Calculated properties

beta-PbO; HSE06+D3; volume 18.5 Å³ per atom [experimental value: volume 19.30 Å³/atom (diffraction)]
HfPbO3 in R3c, gap: HSE06, wavelength: 589, thickness: 500; r²SCAN with independent particles and HSE06's gap, where absorption reaches 1 per μm; photon energy at which absorption reaches 1 per μm 4.08 eV
Mg2NCl in R-3m; HSE06; theoretical least direct gap 3.65 eV
GaCuF6 in P42nm; r2SCAN; largest atomic moment 1.23 μB; magnetisation 0.00 T; lead of parallel spins over the best other order -2 meV per magnetic atom
SrCdBiH in P3m1; HSE06; theoretical least direct gap 1.01 eV
ullmannite-type IrBiS; r²SCAN+rVV10; net moment 0.00 μB per atom
LaF3 in P63/mmc; HSE06; theoretical band gap 9.46 eV [experimental value: LaF3 (P-3c1): band gap 11.2 eV (at an unstated temperature)]
Cu3La2NaP3 in P63/mmc; r2SCAN; net moment 0.00 μB per atom